Simulation summary

Formula, Space group, Case, measured, Method, Remark, Result
(112)-oriented BaPd2Zn2 surface, I4/mmm, -, -, DFT (r2SCAN), -, vacuum work function 3.23 eV
(001)-oriented Tl2ZrS3 surface, P21/m, -, -, r2SCAN+rVV10, -, VBM depth below vacuum 4.41 eV
(10-17)-oriented Fe6AlGe surface, R-3m, -, -, DFT (r2SCAN), -, γ_surf 2.03 J m-2
cubic antiperovskite Mg3AsN, -, -, -, DFT (r2SCAN), -, crystallographic density D_x 3.62 g/cm^3; signed distance to the hull of all other phases (positive above) -35 meV/atom; cohesive energy of the solid 3.45 eV per atom
BaTaS3, P63/mmc, -, volume = 23.31 Å³/atom (diffraction), r2SCAN+rVV10, -, V/N 23.2 Å^3/atom
(100)-oriented CoTi4S8 surface, C2/m, -, -, DFT (r2SCAN), -, γ_surf 0.49 J m-2
CuGePS, R3m, -, -, hybrid DFT (HSE06), -, calculated direct gap E_g^dir 0.66 eV; calculated energy gap including spin-orbit interaction 0.65 eV; crystallographic density D_x 4.37 g/cm^3; signed distance to the hull of all other phases (positive above) -14 meV/atom
LiAlTeSe, Cc, -, -, HSE06+D3, -, calculated direct gap E_g^dir 3.17 eV; calculated energy gap including spin-orbit interaction 3.02 eV; crystallographic density D_x 4.03 g/cm^3; signed distance to the hull of all other phases (positive above) 8 meV/atom
(111)-oriented Cu7Ge surface, Fm-3m, -, -, RPBE, -, ΔE_ads of undissociated O2 at the RPBE level -0.44 eV
(001)-oriented Fe4Ag surface, Fmmm, -, -, DFT (r2SCAN), -, vacuum work function 3.68 eV
Pr3CuSi2, Pnma, compare: elements, -, RPBE, 4f moments left out, maximum atomic moment m_max at the RPBE level 0.20 μB
1T-zirconium ditelluride, -, -, -, optB86b-vdW, -, magnetic moment per atom 0.00 μB/atom
AuCu3-type YIn3, -, -, -, r2SCAN+rVV10, -, bulk modulus B_0 64 GPa
LiSc32N32, P-43m, spin-restricted, -, DFT (r2SCAN), -, crystallographic density D_x 4.28 g/cm^3; cohesive energy of the solid 6.47 eV per atom; DOS at E_F 0.056 per eV per atom
Hf5Ge3, P63/mcm, -, -, DFT (r2SCAN), −2.83 eV and −3.37 eV on other faces, F adsorption energy (r2SCAN) -3.011 eV
AgZn2GaS4, I-4, "V_Ag^0 center, Ag-rich chemical potentials", -, DFT (r2SCAN), -, E_f 1.11 eV